Within PBE, In2AlN3 (Cmc21) is found to have a Debye temperature ΘD from the average sound velocity of 467.4 K.

Fe3Pt6Ni2Ag (C2/m) was studied in MACE-MPA-0 (machine-learned potential), where its volume equals 14.3 Å3/atom.

Within PBE+D3(BJ), the (100) face of SiO2 (silica) (Pna2_1) (12.7 Å film) is found to have a conduction band minimum below the vacuum level of 4.50 eV. In the lab, SiO2 (phase not stated) shows an electron affinity of 0.9 eV.

Within PBE, the (100) face of TiSnO4 (I-4m2) (3.8 Å film) (remark: doubtful: it includes the strain energy of another functional's geometry) is found to have a surface energy σ of 0.63 J m-2.

Within PBE+D3(BJ), the (11-20) face of Ga2PAs (P3m1) (7.8 Å film) is found to have an E_vac − E_VBM of 5.36 eV.

Within HSE06, MgSnO3 (magnesium metastannate) (R3m) (under +2% of biaxial strain in the (0001) plane (on the ordered crystal's own axes)) is found to have a computed widest DOS gap near the Fermi level EF of 0.955 eV and a computed energy gap between occupied and unoccupied states of 0.955 eV. When MgSnO3 (phase not stated) is measured, the optical gap is 3.38 eV (film, direct allowed, spray-deposited from 1:1 Mg:Sn solution, annealed at 500 C, Tauc plot).

Au2P3TeI2 (Pm) was studied in PBEsol, where its E_form equals 0.01 eV atom⁻¹.

Within PBE, a neutral Se-on-Pd antisite defect (Se(Pd)) in pyrite-type palladium diselenide (24-atom cell, Se-rich) is found to have an E_form of 1.22 eV.

rock-salt CsCl (Fm-3m) was studied in PBEsol, where its length of lattice vector a equals 6.885 Å, its volumetric mass density equals 3.426 g/cc, its average distance from each atom to its closest neighbor equals 3.443 Å and its closest atom–atom distance equals 3.443 Å. Experiment gives CsCl (Fm-3m) a = 7.02 Å (halite type, high-temperature phase) and a density of 3.23 g/cm³ (halite type, high-temperature phase).

VFe (Pm-3m) was studied in PBE, where its volume equals 11.9 Å3/atom. As measured, it has a volume of 12.32 Å³/atom (diffraction).

Within PBE+D3(BJ), TiSn2Se6 (P-3m1) is found to have a length of lattice vector a of 3.744 Å and a c-axis length of 17.96 Å.

Within LDA, BiIr2NbS8 (Pmn2_1) (remark: doubtful: it includes the strain energy of another functional's geometry) is found to have an E_form of -0.64 eV atom⁻¹.

Within HSE06, Ag replacing Hg (Ag(Hg)) (site 1 of 2) in CdHg2Se3 (P3m1) (1 in 8) is found to have a computed widest DOS gap near the Fermi level EF of 0.318 eV and a computed energy gap between occupied and unoccupied states of 0.000 eV.

Within PBE, a neutral As-on-Sb antisite defect (As(Sb)) (site 1 of 3) in In6AsSb5 (P-4m2) (24-atom cell) is found to have a computed energy gap between occupied and unoccupied states of 0.000 eV.

C replacing N (C(N)) (next to 3 Ge and 1 Zn) in ZnGeN2 (zinc germanium nitride) (R3m) (1 in 14) was studied in PBE, where its length of lattice vector a equals 3.212 Å, its c-axis length equals 16.05 Å, its average bond length at the dopant site (4 nearest neighbors) equals 1.990 Å and its per-atom volume change ΔV/V0 equals -0.244 %.

Within PBE, the (100) face of InGaAlSb3 (Imm2) (4.4 Å film) is found to have a conduction band minimum below the vacuum level of 3.94 eV.

CaZrPt6 (P4/mmm) was studied in PBE (remark: doubtful), where its density of states N(E) averaged over approximately EF ± 0.4 eV equals 0.635 states/eV per atom.

Ga2Al2N3P (P3m1) was studied in PBEsol, where its length of lattice vector a equals 3.296 Å and its c-axis length equals 11.00 Å.

The (11-20) face of InBP2 (P3m1) (5.5 Å film) was studied in PBE+D3(BJ), where its workfunction equals 4.94 eV.

A two-dimensional structure of GeBi2Te4 (R-3m) (2 layers) was studied in r2SCAN, where its conduction band minimum below the vacuum level equals 4.14 eV.

Within MACE-MPA-0 (machine-learned potential), rock-salt indium nitride (Fm-3m) is found to have a volume of 12.9 Å3/atom. Experiment gives InN (P63mc) a volume of 15.39 Å³/atom (diffraction).

The (010) face of MgLa2TiO6 (P2_1/c) (11.3 Å film) was studied in LDA, where its conduction band minimum below the vacuum level equals 3.14 eV.

The (110) face of α-tin (Fd-3m) (4.7 Å film, hydrogen-capped) was studied in PBE, where its nucleus-to-nucleus film thickness excluding hydrogen atoms equals 2.238 Å and its minimum interatomic distance excluding H atoms equals 2.828 Å.

Within PBE, vanadium replacing Cr in CrB4 (chromium tetraboride) (Immm) (25% V) is found to have a density of states N(E) averaged over approximately EF ± 0.4 eV of 0.190 states/eV per atom.